Ti5Pb in Cmmm
functional: r2SCAN
volume per atom: 18.3 Å³ per atom

tetragonal MoNi9Bi2 in P4/mmm, no. 123
functional: MACE-MPA-0 (machine-learned potential)
remark: without LO-TO splitting
ω_max(Γ): 214 cm⁻¹

orthorhombic ordered MgSe0.125Te0.875 in Pmm2, no. 25, uniaxial strain ε = +4.5% along [010]
functional: r²SCAN0
theoretical band gap: 3.85 eV

rock-salt NaCl in Fm-3m, no. 225, +0.75% biaxial strain parallel to (110)
functional: HSE06@PBE
theoretical minimum direct energy gap: 6.393 eV
observed: unstrained NaCl (Fm-3m): band gap 8.5 eV

tetragonal YCoC in P4_2/mmc, no. 131
functional: HSE12s
remark: doubtful
bulk modulus: 123 GPa

rhombohedral Ag3InSnBi in R3, no. 146
functional: r2SCAN
volume per atom: 22.7 Å³ per atom

CaMgPF in P4/nmm
functional: SCAN+rVV10
theoretical band gap: 1.97 eV

monoclinic Ca3La3As2PS3 in Cm, no. 8
functional: rev-vdW-DF2
theoretical band gap: 0.59 eV

cubic NiH3 in Pm-3m, no. 221
functional: rMS-RPBEl
volume per atom: 4.6 Å³ per atom

monoclinic ZrWS3Se in Pm, no. 6, uniaxial strain ε = +4.5% along [001]
functional: r²SCAN+rVV10
volume per atom: 21.2 Å³ per atom

orthorhombic Ag2CaSiS4 in Pmn2_1, no. 31
functional: PBEsol
effective mass of electrons: 0.25 m0

orthorhombic Ru5Ni3 in Cmmm, no. 65, in the unit cell of Co5Ni3
functional: r2SCAN
mean NN distance: 2.449 Å
average distance from the Ru site to its 12 nearest neighbors: 2.471 Å

monoclinic BaHfSb2O8 in C2/m, no. 12, +1.5% biaxial strain parallel to (001)
functional: HSE06+BSE
lowest direct exciton binding energy: 1.317 eV
lowest bright exciton energy: 2.986 eV
real part of the complex refractive index at 589 nm with excitonic effects: 1.918

Fe3Ni in P4/mmm
functional: r2SCAN
remark: doubtful
avg. Fermi velocity vF: 3.390 10⁵ m/s

cubic V2Ti2O7 in Fd-3m, no. 227
functional: r2SCAN
effective mass of electrons: 0.93 m0

monoclinic ZrSe3 in P2_1/m, no. 11, +1% biaxial strain parallel to (001)
functional: r²SCAN+D3(BJ)
lattice constant a: 5.480 Å
lattice parameter b: 3.797 Å
unit-cell parameter c: 9.426 Å
density: 5.606 g/cm^3
mean NN distance: 2.541 Å
minimum first-shell coordination distance d_min of Zr: 2.737 Å
observed: ZrSe3 (P21/m): a = 5.411, b = 3.749, c = 9.44 Å (on the paper's own axes)

Ni5S in C2/m
functional: HISS
remark: doubtful: a missing or small moment may come from starting with too little spin, or none
density of electronic states g(E) within roughly 0.2 eV on either side of the Fermi level: 0.396 states/eV per atom

hexagonal Pd2Cu3In3 in P-62m, no. 189
functional: SCAN
remark: doubtful: it includes the strain energy of another functional's geometry
ΔEf: -0.18 eV/atom

InGaAl3P5 in R3m, +3.6% biaxial strain in the (0001) plane
functional: PET-MAD-S 1.6 (machine-learned potential)
volume per atom: 22.7 Å³ per atom

trigonal IrNiCu9Al in P3m1, no. 156
functional: rev-vdW-DF2
density of electronic states g(E) within roughly 0.4 eV on either side of the Fermi level: 0.510 states/eV per atom

trigonal Hg6S2SeTe3 in P3m1, no. 156
functional: PBEsol
volume per atom: 30.5 Å³ per atom

cubic TaNi in Pm-3m, no. 221, in the unit cell of TaCu
functional: HSE06
density of electronic states g(E) within roughly 0.2 eV on either side of the Fermi level: 0.550 states/eV per atom
near-EF spin polarization: -45.30 %
largest local spin magnetic moment μ_spin: 0.445 μ_B

BaSrCo4C4 in I422
functional: r²SCAN+rVV10
theoretical band gap: 0.00 eV

orthorhombic Mg2Pd2Ga in Immm, no. 71
functional: PET-OMat-S (machine-learned potential)
ΔEf: -0.61 eV/atom

W2N3I3 in Pm
functional: HSE06
theoretical band gap: 0.00 eV

rhombohedral AgInSeTe in R3m, no. 160, +2.4% biaxial strain in (0001), no Poisson relaxation
functional: HSE06
remark: doubtful
avg. Fermi velocity vF: 3.905 10⁵ m/s

Mg2Pt9Ru in P4/mmm
functional: HISS
theoretical band gap: 0.00 eV

L12 PtNi3 in Pm-3m, no. 221, -1% biaxial strain parallel to (111)
functional: LDA
density of electronic states g(E) within roughly 0.2 eV on either side of the Fermi level: 1.652 states/eV per atom
avg. Fermi velocity vF: 2.533 10⁵ m/s
near-EF spin polarization: -53.84 %
largest local spin magnetic moment μ_spin: 0.612 μ_B
ΔE vs. the undeformed cell: 4.061 meV/atom
average in-plane stress (tensile positive): -5.811 GPa

monoclinic HfMoSe4 in Cm, no. 8
functional: PET-OMat-S (machine-learned potential)
remark: doubtful: it includes the strain energy of another functional's geometry
ΔEf: -0.81 eV/atom

Au4Ag4Si in I4/mmm
functional: MACE-MPA-0 (machine-learned potential)
remark: doubtful: it relaxed to a cell whose proportions differ from the given one's by over 8%; without LO-TO splitting
ω_max(Γ): 144 cm⁻¹

orthorhombic Hf2Mn2N in Cmmm, no. 65
functional: r2SCAN
density: 10.78 g/cm^3
mean NN distance: 2.095 Å
lattice constant a: 6.724 Å
lattice parameter b: 7.002 Å
unit-cell parameter c: 3.148 Å
average first-shell bond length around the Mn site: 2.006 Å

monoclinic AgAuCu4 in C2/m, no. 12, uniaxial strain ε = -0.5% along [010]
functional: r2SCAN
density of electronic states g(E) within roughly 0.4 eV on either side of the Fermi level: 0.268 states/eV per atom
ΔE vs. the undeformed cell: 0.075 meV/atom
uniaxial stress (tension positive): -0.287 GPa